Calculated properties

Q: What does r²SCAN give for InCrO3 (space group Pnma) (remark: not the ground state; doubtful: it includes the strain energy of another functional's geometry)?
A: The formation energy per atom is -2.1 eV/atom.

As measured, Mg0.5Zn0.5O (alloy) has a band gap of 4.5 eV (film, metastable solid solution).
Q: What does HSE06@PBE give for monoclinic MgZnO₂ (space group Pm, No. 6)?
A: The computed bandgap is 3.6 eV.

Task: estimate the PBEsol result for H2TaNbO6 (space group R3).
Answer: directionally averaged hole effective mass (harmonic mean) 0.890 m₀

Task: estimate the PBEsol result for tetragonal LuBi₂O₄Cl (space group P4/mmm, No. 123).
Answer: c33 92.23 GPa, c44 24.81 GPa, Poisson's ratio νH in the Hill approximation 0.276, longitudinal wave speed cL in a polycrystal 3.887 km s⁻¹, transverse acoustic velocity vT in polycrystalline form 2.163 km s⁻¹ and Debye temperature from elastic constants 284.3 K

Q: What does LDA give for orthorhombic AlB₂N₃ (space group Fmm2, No. 42)?
A: The formation energy per atom is -1.2 eV/atom.

Task: estimate the PBEsol result for orthorhombic W₂GeSiO₈ (space group Cmmm, No. 65).
Answer: average volume per atom 10 Å³/atom

Task: estimate the PBE result for rhombohedral Ta₅Al₂C₃ (space group R3̄m, No. 166) ((0001)-plane biaxial strain: +1%).
Answer: relative change in the (0001) interplanar spacing -0.763 %

Q: What does LDA give for monoclinic Au₃CuSn₄ (space group P2/m, No. 10) (-1% uniaxial strain parallel to [001])?
A: The average volume per atom is 21 Å³/atom.

Task: estimate the PBE result for vacancy-ordered double perovskite Rb2PdCl6 (space group Fm-3m).
Answer: wavenumber of the lowest-lying optical phonon at the Brillouin zone centre (negative if imaginary) 36.65 1/cm, direction-averaged optical dielectric constant 3.364, n_avg (long-wavelength limit, mean over directions) 1.834 and refractive index difference ne − no 0.000

Q: What does r²SCAN give for monoclinic CrMnP₂O₈ (space group P2₁/m, No. 11)?
A: The computed Eg sampled on the k-grid (possibly larger than the full-zone gap, set to 0 when less than 0.1 eV) is 0.60 eV.

Q: What does PBE give for rhombohedral Mg₂YNi₉ (space group R3̄m, No. 166)?
A: The magnetic moment is 0.0 μ_B/atom.

In experiments on Co2SiO4 (Pnma) at ambient pressure, the volume is 10.51 Å³/atom (2 K, diffraction).
Q: What does PET-OMat-S (machine-learned potential) give for Co2SiO4 (space group Fd-3m) (at 4 GPa)?
A: The average volume per atom is 10 Å³/atom.

Q: What does LDA give for cubic RbW₂O₆ (space group Fd3̄m, No. 227)?
A: The average volume per atom is 15 Å³/atom.

Q: What does mBJ give for monoclinic Pb₈S₃Se₅ (space group Pm, No. 6) ((001)-plane biaxial strain: -1.6%)?
A: The computed minimum direct energy gap is 0.841 eV.

Q: What does CHGNet 0.3.0 (machine-learned potential) give for orthorhombic HfTi₃O₈ (space group C222, No. 21) ((100)-plane biaxial strain: -1.5%)?
A: The average volume per atom is 12 Å³/atom.

Q: What does PW91 give for a sheet of Hf2VSe6 (+1% biaxial strain in its plane)?
A: The work function Φ is 5.6 eV.